Fe4Pd5 (I4/mmm, no. 139), Co on the Fe site, 1 of 12 replaced by r2SCAN+rVV10 → density of states within about 0.4 eV of the Fermi level 0.657 states/eV per atom, spin polarisation near the Fermi level -57.32 %, net spin moment of the cell 41.24 μB, largest spin moment on one atom 3.325 μB
Co3Ni2ZnSi9 (C2), middle pair by r2SCAN+rVV10 → density of states within about 0.4 eV of the Fermi level 0.321 states/eV per atom
ZrTi7N8 (Cmmm, no. 65), S on the N site (site 1 of 3), 1 of 16 replaced by DFT-HSE06 (remark: doubtful: it includes the strain energy of another functional's geometry) → substitution energy 2.37 eV
SiSn (P2/m, no. 10), neutral Sn vacancy (next to 3 Si and 1 Sn), Sn-rich environment, 24 atoms per supercell by DFT-PBEsol → formation energy 0.68 eV
MgTi2Sn (P4/mmm), neutral Ti-on-Sn antisite, 32-atom cell by DFT-r2SCAN → mean outward shift of the defect site's first shell of neighbours -0.067 Å, largest shift of a host atom 0.095 Å
Mg7In2 (P-31m), neutral H interstitial, 27-atom cell by DFT-r2SCAN → density of states within about 0.4 eV of the Fermi level 0.366 states/eV per atom
CuAgP2Se2 (Pmc21, no. 26) by r2SCAN-L → density of states within about 0.4 eV of the Fermi level 0.169 states/eV per atom
W2Rh3Zn (P4/mmm, no. 123), neutral W-on-Zn antisite, 24-atom host supercell, chemical potentials taken from the elemental phases by DFT-HSE06 (remark: doubtful: it includes the strain energy of another functional's geometry) → formation energy 1.22 eV
Mg5In6Al(001) surface (Immm, no. 71), slab thickness = 6.8 Å by DFT-PBEsol → surface energy 0.68 J/m²
Rh5Pt (P-62m), neutral Pt vacancy, 36-atom cell by DFT-r2SCAN → mean outward shift of the defect site's first shell of neighbours -0.075 Å, largest shift of a host atom 0.080 Å
BaWO4 (C2/c), Ir substituting for W, 1 in 4 by sX-LDA → calculated widest gap near the Fermi level 1.668 eV, calculated gap between filled and empty levels 1.668 eV, net spin moment of the cell 1 μB, largest spin moment on one atom 0.453 μB
rocksalt TaC, Ge on the C site, 1 of 27 replaced by optPBE-vdW → density of states within about 0.4 eV of the Fermi level 0.330 states/eV per atom
V9W4 (R-3m, no. 166), neutral W vacancy (16-fold site), V-rich environment, 52 atoms per supercell by DFT-HSE06 (remark: doubtful: it includes the strain energy of another functional's geometry) → formation energy 6.36 eV
Ga4N2PAs(010) surface (Cm, no. 8), slab thickness = 5.3 Å by DFT (LDA) (remark: doubtful: it includes the strain energy of another functional's geometry) → surface energy 0.69 J/m²
CdO (Fm-3m, no. 225) by r2SCAN+D4 → volume 13.1 Å³ per atom [measured: volume 12.95 Å³/atom (diffraction)]
Ti3VMn4 (P4/mmm, no. 123) by vdW-DF3-opt2 (remark: doubtful: the average over energy may be far from the value at the Fermi level itself, and can even change the other way) → density of states within about 0.4 eV of the Fermi level 1.016 states/eV per atom